D022 titanium trialuminide by DFT (PBEsol) => electron-phonon resistivity at 300 K 10.0 micro-ohm cm [experimental value: TiAl3 (I4/mmm): resistivity = 20 μΩ cm (film, approximate value)]
lithium barium fluoride (LiBaF3) in Pm-3m, No. 221, under uniaxial strain of +1% in the [001] direction by DFT (PBEsol) => calculated band gap 6.54 eV [experimental value: unstrained LiBaF3 (Pm-3m): optical gap = 10.08 eV (single crystal, VUV absorption edge)]
NbRuAl2 in I-4m2, No. 119 by SevenNet-0 (machine-learned potential) => ΔH_f -0.48 eV/atom
HfZrCN in P4/mmm, No. 123 by DFT (LDA) => density of states N(E) averaged over approximately E_F ± 0.2 eV 0.236 states/eV per atom, avg. Fermi velocity v_F 8.453 10⁵ m/s
t-zirconium dioxide, (001)-plane biaxial strain: +1% by DFT (PBEsol) => E(ε) − E(0) 3.577 meV atom⁻¹, mean in-plane stress (negative in compression) 5.501 GPa
TaNbGe2 in P-6m2, No. 187 by DFT (r2SCAN) => basal-plane resistivity scaling figure of merit (ρ_0λ) 14.19 10⁻¹⁶ Ω m², ρ_0 × λ (∥ c) 8.191 10⁻¹⁶ Ω m²
Ni3SnIn2 in P-6m2 by optB86b-vdW => density of states N(E) averaged over approximately E_F ± 0.2 eV 0.524 states/eV per atom
HfSiC2 in P-4m2, No. 115 by PET-OMAD-S (machine-learned potential) (remark: without LO-TO splitting) => highest Γ-point phonon frequency 765 cm⁻¹
silicon disulfide (SiS2) in P3221, No. 154 by SCAN (remark: doubtful) => orientationally averaged effective hole mass (harmonic average) 4.331 m_e
Zr2HfN3 in P-3m1, No. 164, with the lattice vectors of Zr2TiN3 by DFT (PBEsol) => density of states N(E) averaged over approximately E_F ± 0.2 eV 0.279 states/eV per atom, orientationally averaged unscreened plasma frequency 8.836 eV, ħω_p,ab 8.956 eV, c-axis unscreened plasma energy 8.591 eV, direction-averaged resistivity scaling figure of merit (ρ_0λ) 6.861 10⁻¹⁶ Ω m², basal-plane resistivity scaling figure of merit (ρ_0λ) 6.607 10⁻¹⁶ Ω m²
In2GaN3 in Immm, on the lattice of Sc2GaN3 by DFT (PBEsol) => average distance from each atom to its closest neighbor 2.140 Å, average nearest-neighbor distance at the 6-coordinate In site 2.231 Å
Cu2O in Pn-3m, at 16 GPa by TPSS => calculated band gap 0.77 eV [experimental value: Cu2O (cubic, Pn-3m) at ambient pressure: band gap = 2.17 eV (298 K)]